Calculated properties

PET-OMAD-S (machine-learned potential) predicts that HfSnSe$_4$ [Imma] (remark: without LO-TO splitting) has an ω$_{max}$(Γ) of 223 1/cm.

PBEsol predicts that RhCo [R$\bar{3}$m] (+1.6% strain applied along the [0001] axis) has a mean density of states in a window of roughly ±0.2 eV centred on E$_F$ of 1.504 states/eV per atom, a ⟨v$_F$⟩ of 3.544 10⁵ m/s, a spin polarization near the Fermi level of -20.34 %, a largest atomic spin magnetic moment of 1.766 μ_B, an E$_{strained}$ − E$_{unstrained}$ of 3.495 meV atom⁻¹ and a uniaxial tensile stress (negative in compression) of 6.107 GPa.

r²SCAN gives W$_2$AlC [P6$_3$/mmc] (in the unit cell of V$_2$AlC) an avg. NN distance r$_{NN}$ of 2.220 Å and an average W-site bond length (3 nearest neighbors) of 2.086 Å.

PET-MAD-S 1.6 (machine-learned potential) predicts that HfTi$_2$N$_3$ [I4/mmm] has a bulk modulus of 239 GPa.

r2SCAN+D3(BJ) gives AlB$_3$N$_3$P [P3m1] a length of lattice vector a of 2.861 Å, a lattice parameter c of 14.81 Å, a density of 2.094 g/cm3 and an avg. NN distance r$_{NN}$ of 1.664 Å.

PBE gives Pb3Si5 [Pmm2] an atomic volume of 27.4 A^3/atom.

PBE+U gives K$_2$NiInF$_7$ [Ima2] a heat of formation of -2.84 eV per atom.

revPBE+D3(BJ) gives zinc tin nitride [P3m1] a shear modulus (VRH average) of 49.47 GPa, a Young's modulus (Voigt–Reuss–Hill average) of 131.3 GPa, an elastic stiffness coefficient c$_{11}$ of 205.8 GPa, an elastic stiffness coefficient c$_{12}$ of 104.2 GPa, an elastic stiffness coefficient c$_{13}$ of 75.25 GPa and an elastic stiffness coefficient c$_{33}$ of 217.2 GPa.

PBE gives HZO [Pc] an atomic volume of 11.4 A^3/atom.

PBE predicts that mercury telluride [F$\bar{4}$3m] has a density of 7.382 g/cm3, an avg. NN distance r$_{NN}$ of 2.884 Å, a length of lattice vector a of 6.659 Å and an average Hg-site bond length (4 nearest neighbors) of 2.884 Å. In experiments on it, the density is 8.17 g/cm³ and a = 6.46 Å (sphalerite, 298 K).

PBEsol gives TiSiC2 [Pm] (Pm order with 67% unlike pairs) a total-energy difference E − E(ordered R3m) of 48.83 meV atom⁻¹.

LDA gives CdPb$_3$Cu$_2$O$_6$ [P4mm] a mean density of states in a window of roughly ±0.4 eV centred on E$_F$ of 0.253 states/eV per atom.

r²SCAN predicts that β-Zr$_2$N$_2$S (+1.5% shear deformation between [1$\bar{1}$00] and [11$\bar{2}$0]) has a static k value of 21.7.

PBE gives W2As3 [C2/m] (+1.6% uniaxial strain along [100], other dimensions held) a mean density of states in a window of roughly ±0.2 eV centred on E$_F$ of 0.389 states/eV per atom, an E$_{strained}$ − E$_{unstrained}$ of 2.656 meV atom⁻¹ and a uniaxial tensile stress (negative in compression) of 2.953 GPa.

LDA gives CdZnTe2 [R3m] (-2% biaxial strain in the (0001) plane) a lowest zone-centre optic mode frequency (negative when imaginary) of 32.34 1/cm.

WC gives tetragonal perovskite lead titanate (+0.75% strain applied along the [110] axis) a calculated energy gap of 1.88 eV.

rigid-ion Morse (force field) gives thortveitite (Sc2Si2O7) [C2/m] (-2% biaxial strain in the (001) plane) an atomic volume of 11.4 A^3/atom. As measured, unstrained Sc2Si2O7 (C2/m) has a volume of 11.47 Å³/atom (diffraction).

PBEsol predicts that rhombohedral barium titanate (+1.5% (0001) biaxial strain) has a length of lattice vector a of 5.743 Å, a lattice parameter c of 6.924 Å, a density of 5.874 g/cm3, an avg. NN distance r$_{NN}$ of 2.057 Å, a shortest Ba–neighbor distance in the first coordination shell of 2.773 Å and a longest Ba bond length in the first coordination shell of 2.914 Å. Measurements on unstrained BaTiO3 (P4mm) find a density of 6.04 g/cm³. Measurements on unstrained BaTiO3 (R3m) find a = 5.654, c = 6.954 Å (diffraction).

MACE-MPA-0 (machine-learned potential) predicts that Pb3ZrSn2O9 [P-3m1] has a heat of formation of -1.86 eV per atom.

MS2 predicts that Al$_8$As$_7$P [Pmm2] has a m$_h$* (harmonic average over directions) of 0.294 m_0.

rigid-ion Morse (force field) gives SnGeSi$_2$O$_8$ [Cmmm] a total-energy difference E − E(ordered Immm) of -6.799 meV atom⁻¹.

r2SCAN+D3(BJ) gives Al$_3$As$_2$Sb [P3m1] an atomic volume of 24.7 A^3/atom.

revPBE predicts that Ti4Si3Ge [P2/m] (+2.4% biaxial strain in the (001) plane, other dimensions held) has a mean density of states in a window of roughly ±0.2 eV centred on E$_F$ of 0.607 states/eV per atom, an E$_{strained}$ − E$_{unstrained}$ of 13.05 meV atom⁻¹ and a mean in-plane stress (negative in compression) of 5.227 GPa.

PBE gives TaVS$_5$ [I4mm] an atomic volume of 31.9 A^3/atom.

LDA predicts that Ru$_2$NiCu [R3m] has a mean density of states in a window of roughly ±0.2 eV centred on E$_F$ of 1.122 states/eV per atom and a ⟨v$_F$⟩ of 3.346 10⁵ m/s.

r²SCAN gives beta-brass (CuZn) [Pm$\bar{3}$m] (-1.2% (110) biaxial strain) an atomic volume of 12.3 A^3/atom. As measured, unstrained CuZn (Pm-3m) has a volume of 12.77 Å³/atom (diffraction).

optB88-vdW gives Pb$_4$S$_3$Se [R$\bar{3}$m] (-2% (0001) biaxial strain) an E$_{strained}$ − E$_{unstrained}$ of 5.718 meV atom⁻¹ and a mean in-plane stress (negative in compression) of -1.643 GPa.

MACE-MPA-0 (machine-learned potential) gives hcp platinum [P6$_3$/mmc] an atomic volume of 15.9 A^3/atom. When Pt (Fm-3m) is measured, the volume is 15.09 Å³/atom (diffraction).

HSE06 predicts that pyrophanite (TiMnO3) [R-3] (remark: not the ground state) has a total magnetic moment per atom of 1.00 Bohr magnetons per atom.

PBE+D3 predicts that In2GaAlS6 [P-6m2] has a calculated energy gap of 0.38 eV.

optB88-vdW predicts that TaPt$_2$Se$_6$ [C2/m] has a heat of formation of -0.45 eV per atom.

SevenNet-0 (machine-learned potential) gives Ru2Pt2GeSi3 [Pm] a lowest zone-centre optic mode frequency (negative when imaginary) of 56.78 1/cm.